We ran r²SCAN+rVV10 on ScSeBr [Pmmn] and found that its volume is 27 Å³/atom.
When beta-InSe [P6_3/mmc, no. 194] (temperature: 300) is calculated with Boltzmann equation in the hybrid HSE06+D3, the mean lattice thermal conductivity at 300 K by the Boltzmann equation in HSE06 is 7.37 W/(m K), the lattice thermal conductivity in its worst direction at 300 K by the Boltzmann equation in HSE06 is 2.10 W/(m K), the ratio of the best direction's lattice thermal conductivity to the worst's at 300 K by the Boltzmann equation in HSE06 is 4.76, the mean width of the phonons, as a share of their frequency, at 300 K by the Boltzmann equation in HSE06 is 0.89 % and the share of the lattice thermal conductivity that is tunnelling between modes at 300 K by the Boltzmann equation in HSE06 is 0.64 %. Experiment gives InSe (R3m) a thermal conductivity of 0.76 W/(m K) (along c, 295 K, time-domain thermoreflectance).